Computed values

Compound; Space group; System; Theory; Remark; Result; experiment
BaCaO₈S₂; R3̄, rhombohedral; -; r2SCAN+D4; -; directionally averaged hole effective mass (harmonic mean) 2.409 m₀; -
wurtzite InP; P63mc; -1.6% uniaxial strain along [11-20]; GFN1-xTB (tight binding); -; minimum optical phonon frequency ω_min at the Γ point (imaginary modes negative) 45.28 cm-1; -
La₂P₂PdPt; P6̄m2, hexagonal; +1% biaxial strain in the (0001) plane; SOGGA; -; average volume per atom 20.4 Å3/atom; -
stannite-type CoCu₂Se₄Sn; -; -; PBEsol; -; ΔHf -0.20 eV/atom; -
CaO₄Sr; C2, monoclinic; -3% biaxial strain in the (001) plane; PBEsol; -; "minimum optical phonon frequency ω_min at the Γ point (imaginary modes negative) 129.2 cm-1; κl,avg (300 K) 5.212 W/mK; average κL at room temperature (isotopically pure) 5.228 W/mK"; -
Ge₃Si₆Sn; Imm2, orthorhombic; +3% biaxial strain in the (100) plane, other dimensions held; GFN1-xTB (tight binding); without LO-TO splitting; highest-frequency Γ mode without LO–TO splitting 380 cm-1; -
Pd; -; -; r2SCAN; -; room-temperature resistivity 9.5 μΩ-cm; resistivity = 11 μΩ cm (bulk value)
BrHIY; P6₃mc, hexagonal; -; MACE-MPA-0+D3(BJ) (machine-learned potential); -; bulk modulus K 21 GPa; -
CsK₂O₄Rb; C2, monoclinic; -; MACE-MPA-0 (machine-learned potential); -; ΔHf -1.13 eV/atom; -
Al4NAs2Sb; I-42m; at 0.5 GPa; r2SCAN0; -; calculated band gap 2.23 eV; -
HfTa2S5Se; P3m1; -; rVV10; without LO-TO splitting; highest-frequency Γ mode without LO–TO splitting 344 cm-1; -
La2Pd2GeAs; P-6m2; -; BEEF-vdW; -; ΔHf -1.08 eV/atom; -
BaCu₂Ni; R3̄m, rhombohedral; -; HSE06; -; "DOS within ~0.2 eV of EF 0.380 states/eV per atom; ⟨vF⟩ 6.094 10⁵ m/s"; -
AlN₂Nb₄Ru; P6̄m2, hexagonal; -; PBEsol; -; "DOS within ~0.2 eV of EF 0.496 states/eV per atom; Voigt–Reuss–Hill shear modulus 107.2 GPa; Hill-averaged Young's modulus 277.3 GPa; elastic modulus C11 370.0 GPa; elastic modulus C12 120.5 GPa; elastic modulus C13 164.2 GPa"; -
B₂BaRh₃; P6/mmm, hexagonal; -2% biaxial strain in the (0001) plane; PBEsol; without LO-TO splitting; highest-frequency Γ mode without LO–TO splitting 558 cm-1; -
RhRu₂; C2/c, monoclinic; -; PBEsol; -; room-temperature resistivity 10.6 μΩ-cm; -
Ir₃O₈W; R3̄, rhombohedral; -; LDA; -; average volume per atom 9.6 Å3/atom; -
ScTiY; I4mm, tetragonal; on the lattice of YScZr; PBEsol; -; "nearest-neighbor distance averaged over all atoms 3.105 Å; average nearest-neighbor distance at the 12-coordinate Ti site 3.182 Å"; -
Mg2Hg4TeSe5; Cm; -; HSE06; -; average volume per atom 29.4 Å3/atom; -
Al₃Au₄; I4/mmm, tetragonal; -; EAM (force field); doubtful: it relaxed to a cell whose proportions differ from the given one's by over 8%; "elastic modulus C11 105.3 GPa; elastic modulus C12 118.4 GPa; elastic modulus C13 95.46 GPa; elastic modulus C33 119.1 GPa; elastic modulus C44 28.93 GPa"; -
GaGe₂ScSe₅; P3m1, trigonal; -; LDA; -; ΔHf -0.72 eV/atom; -
L12 Pt3Ag; Pm-3m; +0.8% biaxial strain in the (001) plane; LDA; -; minimum optical phonon frequency ω_min at the Γ point (imaginary modes negative) 120.6 cm-1; -
1T-Se₂Ta; -; -; r2SCAN+D3(BJ); -; average volume per atom 22.0 Å3/atom; Se2Ta (P63/mmc): volume = 21.58 Å³/atom (diffraction)
Al₄Pt₂Ru; R3̄m, rhombohedral; +1% uniaxial strain along [0001]; PBEsol; -; minimum optical phonon frequency ω_min at the Γ point (imaginary modes negative) 93.27 cm-1; -